DFT results

According to PET-OMAD-S (machine-learned potential), Nb4GeC2Sb (P-6m2) has a volume of 14.8 Å³/atom.
According to r2SCAN meta-GGA, Al3GaTeSeS2 (Pm) has a volume of 26.2 Å³/atom.
According to HSE06+D3, monoclinic Se3TeZr2 (No. 9) has a volume of 28.3 Å³/atom.
According to DFT (PBEsol), ScCuSnSe2Te (Cmcm) has a volume of 22.9 Å³/atom.
At the DFT (PBEsol) level, monoclinic Se4Sn5 (No. 14) shows a volume of 27.6 Å³/atom.
According to r2SCAN meta-GGA, tetragonal CaSn2Zn2 (No. 139) has a volume of 23.3 Å³/atom.
At the PET-MAD-S 1.6 (machine-learned potential) level, triclinic Hf3Ru2Ti5 (No. 1) shows a volume of 17.6 Å³/atom.
At the DFT (PBEsol) level, TaNbO5 (P4/nmm) shows a volume of 14.1 Å³/atom.
According to HSE06+D3, trigonal BiSiTe3 (No. 162) has a volume of 33.9 Å³/atom.
At the SevenNet-l3i5 (machine-learned potential) level, tetragonal AgCd2Pd5 (No. 139) shows a volume of 16.7 Å³/atom.
According to HSE06 hybrid DFT, tetragonal IrNi3Rh3W (No. 115) (remark: doubtful) has a volume of 13.1 Å³/atom.
According to r2SCAN meta-GGA, orthorhombic Al2BaMgSi (No. 44) has a volume of 23.7 Å³/atom.
According to DFT (PBEsol), monoclinic InLaSeTe2Zn (No. 6) has a volume of 32.1 Å³/atom.
According to SevenNet-l3i5 (machine-learned potential), orthorhombic AsSb7Sc6Y2 (No. 44) has a volume of 26.1 Å³/atom.
According to r2SCAN meta-GGA, Pt4Sn3GeSe4 (P1) has a volume of 20.4 Å³/atom.
According to SevenNet-l3i5 (machine-learned potential), orthorhombic MgPd2Zr (No. 63) has a volume of 18.3 Å³/atom.
According to PET-OMAD-S (machine-learned potential), Ag2In4AsPTe4 (C222) has a volume of 30.9 Å³/atom.
According to r²SCAN+D3(BJ), BiSb3S8 (Cm) has a volume of 23.8 Å³/atom.
At the r2SCAN meta-GGA level, orthorhombic bismuth metasilicate (No. 36) shows a volume of 14.0 Å³/atom.
At the r²SCAN+SOC level, rhombohedral BiCa2S (No. 166) shows a volume of 27.9 Å³/atom.
At the DFT (PBEsol) level, rhombohedral Al2As4BIn (No. 160) shows a volume of 21.8 Å³/atom.
At the Stillinger-Weber (force field) level, trigonal Se5TeZn6 (No. 157) shows a volume of 23.8 Å³/atom.
According to rVV10, triclinic Hf4NbSe6TaTe6 (No. 1) has a volume of 27.7 Å³/atom.
According to PET-MAD-S 1.6 (machine-learned potential), triclinic MgSnTaZn (No. 2) has a volume of 18.2 Å³/atom.
According to MACE-MPA-0 (machine-learned potential), tetragonal AlCuPt2 (No. 123) has a volume of 14.1 Å³/atom.
According to MACE-MPA-0 (machine-learned potential), hexagonal BaCu2Si (No. 194) has a volume of 22.2 Å³/atom.
According to r²SCAN+rVV10, orthorhombic CuMo2Ni2Pt6W (No. 65) has a volume of 14.0 Å³/atom.
At the DFT (PBEsol) level, Sc5Si2Te2 (Cmce) shows a volume of 20.6 Å³/atom.
According to SevenNet-0 (machine-learned potential), MgMnSTe (Pmc21) has a volume of 27.3 Å³/atom.
At the DFT-LDA level, rhombohedral silicon monotelluride (No. 166) shows a volume of 24.1 Å³/atom.
At the DFT (PBEsol) level, tetragonal manganese monoboride (No. 141) shows a volume of 8.0 Å³/atom. Measurements on MnB (Pnma) find a volume of 8.59 Å³/atom (300 K, diffraction).
According to EAM (force field), tetragonal AgCuW (No. 107) has a volume of 15.8 Å³/atom.